Compound  Symmetry  Case  Functional  Remark  Maximum zone-center phonon frequency (no LO-TO splitting) [cm^-1]  measured
ordered In1.5Ga0.5AsBi  R3m  -  GGA-PBE  without LO-TO splitting  193  -
rutile SnO2  P42/mnm  -1.2% biaxial strain in the (110) plane  SevenNet-l3i5 (machine-learned potential)  without LO-TO splitting  748  unstrained SnO2 (rutile, P42/mnm): highest zone-centre phonon 777 cm⁻¹ (single crystal, B2g mode)
ordered Mg0.5Zn0.5GeO3  R3  -  SevenNet-0 (machine-learned potential)  without LO-TO splitting  663  -
CO2  P4_2/mnm  at a pressure of 4.5 GPa  PET-MAD-S 1.6 (machine-learned potential)  without LO-TO splitting  1296  CO2 (alpha-CO2 (cubic), Pa-3): highest zone-centre phonon 2344 cm⁻¹ (film, 65 K, infrared transmission spectroscopy)
PdMn  Pm-3m  at a pressure of 10 GPa  GGA-PBE  without LO-TO splitting  222  -
Fe5Co2MnNi2  P4/mmm  -  PET-OMat-S (machine-learned potential)  without LO-TO splitting  269  -
BaI2  Fm-3m  -  GGA-PBE  without LO-TO splitting  73  -
h-ScN  P63/mmc  -  GGA-PBEsol  without LO-TO splitting  503  ScN (Fm-3m): highest zone-centre phonon 340.7 cm⁻¹ (film, spectroscopic ellipsometry)
ordered TiNCl0.5Br0.5  Pmm2  -  MACE-MPA-0+D3(BJ) (machine-learned potential)  without LO-TO splitting  588  -
LiSnTeSe  R3m  -  GGA-PBE  without LO-TO splitting  242  -
NbWO5  Amm2  -  CHGNet 0.3.0 (machine-learned potential)  without LO-TO splitting  695  -
Zn2NBr  -  ultrathin sheet, isotropic in-plane strain of +2%  LDA  without LO-TO splitting  645  -
ordered Ga0.2Al0.8Sb  Imm2  +1.5% equibiaxial strain in (100)  GGA-PBEsol  without LO-TO splitting  311  -
BiSb3Se2Te4  R3m  -  PET-OMat-S+D3(BJ) (machine-learned potential)  without LO-TO splitting  182  -
W2MoN3  P-6m2  -  r²SCAN  without LO-TO splitting  502  -
glaserite-type Na2BaMgP2O8  P-3m1  -  GGA-PBEsol  without LO-TO splitting  1094  -